Simulation summary

crystal, symmetry, system, theory, calculated bandgap energy [eV], expt.
Sn2InAl3O8, Cm, -, HSE06@PBE, 2.1, -
In8PAs6Sb, No. 25, -, GGA-PBEsol, 0.0, -
Ge3CO8, C2, on the lattice of Si3CO8, r²SCAN, 4.1, -
wurtzite BN, -, +0.8% biaxial strain in the (10-10) plane, revPBE, 5.4, "unstrained BN (hexagonal, P63/mmc): band gap 6.4 eV (approximate)"
Mo2SSe3, -, "sheet, +0.8% uniaxial strain along a shortest lattice vector", GFN1-xTB (tight binding), 1.2, -
Ge3Si3N8, No. 146, -1.2% biaxial strain in the (0001) plane, HSE06@PBE, 4.6, -
wurtzite CdTe, -, at 1 GPa, HSE06@PBE, 1.4, "CdTe (P63mc): band gap 1.47 eV (film, UV-Vis absorption)"
NaLiC2, No. 15, -1.5% biaxial strain in the (001) plane, PBE0@PBE, 5.4, -